Calculated properties

At the hybrid DFT (HSE06) level, a freestanding sheet of CrFeBr₆ shows a net magnetic moment μ of 0.25 μB/atom.
According to DFT (r2SCAN), tetragonal TiMoAl₆ in P4/mmm, no. 123 has a near-Fermi-level density of states (DOS, window half-width ≈ 0.2 eV) of 0.250 states/eV per atom.
According to MS2, cubic CuAg₂Sn in Fm3̄m, no. 225 (remark: doubtful: it includes the strain energy of another functional's geometry) has a formation enthalpy of 0.07 eV atom⁻¹.
At the PET-MAD-S 1.6 (machine-learned potential) level, ZrSi5N8 in I-4 (remark: without LO-TO splitting) shows an ω_max(Γ) of 990 cm-1.
According to PET-OMat-S (machine-learned potential), trigonal HfSi₅C₃Ge₃ in P3m1, no. 156 has a V/N of 15.1 Å^3/atom.
According to DFT (r2SCAN), tetragonal TaNb₂Ru₃ in P4/mmm, no. 123 (ε_biax = -1.2% in the (100) plane) has a near-Fermi-level density of states (DOS, window half-width ≈ 0.2 eV) of 0.964 states/eV per atom.
According to DFT (PBEsol), γ-copper(I) bromide in F4̄3m, no. 216 has a V/N of 21.8 Å^3/atom. In the lab, it shows a volume of 23.03 Å³/atom (diffraction).
According to PET-OMAD-S (machine-learned potential), monoclinic YAlN₂ in C2/m, no. 12 (remark: without LO-TO splitting) has an ω_max(Γ) of 784 cm-1.
At the AM05 level, Li2InGaO4 in P-6m2 shows an electron effective mass m* of 0.32 m₀.
According to PET-OMat-S (machine-learned potential), orthorhombic TiWSi₄ in F222, no. 22 has a V/N of 13.9 Å^3/atom.
At the DFT (PBE) level, orthorhombic TiIrO₄ in Cmmm, no. 65 (sheared by +3.6% between the [010] and [100] axes) shows an average nearest-neighbor distance of 1.989 Å, a smallest first-neighbour distance of oxygen of 1.987 Å and a longest O–neighbour distance in the first coordination sphere of 2.000 Å.
According to SCAN, orthorhombic W₂Ag in Fmmm, no. 69 (under uniaxial strain of +1.5% in the [100] direction) has a calculated band gap of 0.00 eV.
At the Tersoff (force field) level, tetragonal Ge₉Si in I4̄m2, no. 119 (sheared by +0.75% between the [100] and [001] axes) (remark: without LO-TO splitting) shows an ω_max(Γ) of 432 cm-1.
At the DFT (PBE) level, Co in Fm-3m shows a net magnetic moment μ of 1.67 μB/atom. Experimentally, Co (Fm-3m) has a saturation moment per atom of 1.7 μB (close-packed cubic).
According to DFT (PBE), monoclinic hafnium titanate (HfTiO₄) in P2₁/m, no. 11 (at a pressure of 1.5 GPa) (remark: doubtful) has an electron effective mass m* of 2.58 m₀.
At the DFT (PBEsol) level, trigonal PbSi₅C₆ in P3m1, no. 156 shows a crystallographic density Dx of 5.056 g/cc, an average nearest-neighbor distance of 1.902 Å, a unit-cell edge length a of 3.177 Å, a lattice parameter c of 15.77 Å and an average nearest-neighbor distance at the 4-coordinate Pb site of 2.161 Å.
According to DFT (PBE), monoclinic HfMoZr₂S₈ in C2/m, no. 12 has a V/N of 22.4 Å^3/atom.
At the r2SCAN+rVV10 level, Hg2Ga in P-62m (on the lattice of Ag2Ga) shows a calculated band gap of 0.00 eV.
At the MACE-MPA-0 (machine-learned potential) level, LuYTa2O8 in P2 shows a V/N of 12.6 Å^3/atom.
At the GFN1-xTB (tight binding) level, Nb2WMoSe8 in Imm2 (-4.5% biaxial strain in the (010) plane, other dimensions held) shows a calculated band gap of 0.00 eV.
According to DFT (LDA), orthorhombic TiNbSi₂ in Pmmm, no. 47 (under uniaxial strain of -1.5% in the [010] direction) (remark: without LO-TO splitting) has an ω_max(Γ) of 410 cm-1.
According to DFT (PBEsol), orthorhombic Cs₂Ag₂Br₃Cl₃ in Fmm2, no. 42 has a crystallographic density Dx of 4.772 g/cc, a unit-cell edge length a of 10.44 Å, a cell parameter along the b axis of 10.60 Å and a lattice parameter c of 10.42 Å.
According to DFT (PBE), La6Mn6Si17 in I-43m has a largest atomic spin magnetic moment of 2.900 μB.
According to EAM (force field), orthorhombic MgAgCu in Imma, no. 74 (under uniaxial strain of +2% in the [010] direction, other dimensions fixed) has an energy difference ΔE with respect to the unstrained lattice of 2.438 meV/atom and an applied uniaxial stress (σ > 0 for tension) of 2.179 GPa.
According to DFT (PBEsol), orthorhombic Al₂AsSb in Pmn2₁, no. 31 (keeping the Ga₂AsSb lattice) has a lowest q = 0 optical phonon frequency ν_opt (minus sign if imaginary) of 55.33 cm-1.
According to GW (G0W0@PBEsol), monoclinic Li₄YTaO₆ in C2, no. 5 has a calculated band gap of 6.00 eV.
According to SevenNet-0 (machine-learned potential), Pb2ZrTiO6 in P4/mmm (remark: without LO-TO splitting) has an ω_max(Γ) of 713 cm-1.
According to DFT (PBEsol), monoclinic MgCd₂ZnO₄ in Pm, no. 6 (ε_biax = -1.6% in the (100) plane) has a longest Cd–neighbour distance in the first coordination sphere of 2.210 Å and a strain along the (100) plane normal of 2.611 %.
According to DFT (r2SCAN), Th2SbN2 in I4/mmm (-3% biaxial strain in the (001) plane, other dimensions held) (remark: without LO-TO splitting) has an ω_max(Γ) of 600 cm-1.
At the DFT (PBEsol) level, orthorhombic Pb₂HfSnO₆ in Pmm2, no. 25 (ε_biax = +2.4% in the (001) plane) shows a calculated lowest direct band-gap energy E_dir of 2.228 eV.
At the DFT (PBE) level, CoNi2AgAl4 in Pmmm shows a net magnetic moment μ of 0.08 μB/atom.
At the DFT (PBEsol) level, a freestanding sheet of molybdenum ditelluride (MoTe₂) (remark: doubtful) shows an electron effective mass m* of 0.57 m₀.